Computed values

crystal  space group  system  method  result  observed
Zr3S2Se4  R3  -  HSE06+D3  theoretical direct band gap 1.901 eV  -
CuPt-ordered AlInP2  -  -  RS-DDH  theoretical direct band gap 2.259 eV  Al0.5In0.5P (alloy, F-43m): smallest direct gap 2.69 eV (film, 5 K)
AlGaMgSeSTe2  P1  +0.5% isotropic strain within the (010) plane  GW (G0W0@r2SCAN)  theoretical direct band gap 3.308 eV  -
SnAlMn  Pnma  -0.8% isotropic strain within the (001) plane  hybrid DFT (HSE06)  theoretical direct band gap 1.924 eV; energy difference ΔE with respect to the unstrained lattice 1.127 meV/atom; half-trace of the in-plane stress tensor (compression negative) -1.542 GPa  -
AlNbO4  P2/c  -  hybrid DFT (HSE06)  theoretical direct band gap 4.908 eV  -
CsSrCO3F  P-6m2  -  hybrid DFT (HSE06)  theoretical direct band gap 6.003 eV  -
TiPbLa2O6  R-3  -  DFT (r2SCAN)  theoretical direct band gap 2.467 eV  -
Au2In2SeS3  Cm  -  DFT (PBEsol)  theoretical direct band gap 2.094 eV  -